Calculated properties

TaPd6Sb (P4/mmm, #123) by optB86b-vdW => theoretical Eg 0.00 eV
V3Se4 (P-1, #2), +2.25% axial strain in the [100] direction by DFT-PBEsol => average volume per atom 17.2 Å³/atom; vs observed: unstrained V3Se4 (C2/m): volume 18.24 Å³/atom (diffraction)
GdY3Cu2O8 (Amm2, #38), +2% axial strain in the [010] direction by DFT-PBEsol => largest O–ligand distance in the first coordination shell 2.259 Å, strain averaged over the two transverse directions -0.398 %
La2ZnIrO6 (P21/c), at 5 GPa by DFT (r2SCAN) => magnetic moment per atom 0.10 μ_B/atom
ZrAl3-type MnPd3, -4.5% biaxial (001) strain at constant perpendicular cell length by SevenNet-0 (machine-learned potential) => strain energy 43.10 meV/atom, ⟨σ∥⟩ (tension positive) -12.10 GPa
Cs2FeBrF6 (I4/mmm), spins alternating (101) planes by LDA+U (remark: doubtful: the cells may differ in a second way, such as a distortion that only some of them made, so their differences needn't come from the stated change) => average volume per atom 17.3 Å³/atom
Ba3SrFe2O9 (P-3m1, #164) by DFT-PBEsol => lowest zone-center optical phonon frequency (negative if imaginary) -178.2 cm^-1
C20H17N3O3 (P1), at 1.5 GPa by HSE06+D3(BJ) => theoretical minimum vertical band gap 4.081 eV
MnFePd2 (I4/mmm), on the lattice of TiFePd2 by DFT (r2SCAN) => polycrystalline longitudinal sound velocity 4.710 km/s, aggregate shear-wave velocity VS 2.142 km/s, θD^el 295.8 K
Mg2V3O8 (C2/m, #12), (001) in-plane biaxial strain of +3% by WC (remark: doubtful: the gap is so narrow that the bands may be crossed or inverted) => theoretical Eg 0.07 eV
CsNaOsO4 (I-4), +2% uniaxial strain along [001], other dimensions held by hybrid DFT (HSE06) => theoretical Eg 2.40 eV
TaIrP (Pnma, #62) by PET-MAD-S 1.6 (machine-learned potential) => lowest zone-center optical phonon frequency (negative if imaginary) 51.23 cm^-1
Ga3PAs2 (C2/m), C2/m order with 50% unlike pairs by DFT-PBEsol => density of states within about 0.4 eV of the Fermi energy 0.456 states/eV per atom, total energy minus that of the C2/m configuration in which 56% of pairs are unlike -4.413 meV/atom
YAlCO (R-3m, #166), -0.8% axial strain in the [11-20] direction by DFT-PBEsol => average volume per atom 13.1 Å³/atom
C10H15N3O8 (P1, #1) by rVV10 (remark: doubtful) => electron effective mass m* 4.37 m0
Cu3AgAl4O8 (R-3m) by BLYP+D3(BJ) => electron effective mass m* 0.60 m0
ordered RbMg0.5Cd0.5F3 (Fm-3m, #225), (001) in-plane biaxial strain of -2% by DFT (r2SCAN) (remark: doubtful: two programs disagree under PBEsol) => mh* (harmonic average over directions) 6.396 m0
CaTiSiGeO7 (P1) by rigid-ion Morse (force field) => average volume per atom 12.1 Å³/atom
NpCuSe2 (P2_1/c, #14) by OFR2 => magnetic moment per atom 1.00 μ_B/atom
YGeTaO6 (P312, #149), -3% biaxial (0001) strain at constant perpendicular cell length by DFT (LDA) => electron effective mass m* 0.70 m0
HgAl8 (I4/mmm) by DFT (LDA) (remark: doubtful) => density of states within about 0.2 eV of the Fermi energy 0.323 states/eV per atom
NaTiSe2 (C2/c, #15) by DFT-PBEsol (remark: doubtful: it relaxed to a cell whose proportions differ from the given one's by over 8%) => magnetic moment per atom 0.25 μ_B/atom
CaMgMo2N6 (P1), -2% biaxial strain in the (010) plane by SCAN => theoretical minimum vertical band gap 0.387 eV
Cs2RbAgF6 (Fm-3m, #225) by DFT-PBEsol (remark: doubtful: the average over energy may be far from the value at the Fermi level itself, and can even change the other way) => density of states within about 0.2 eV of the Fermi energy 0.970 states/eV per atom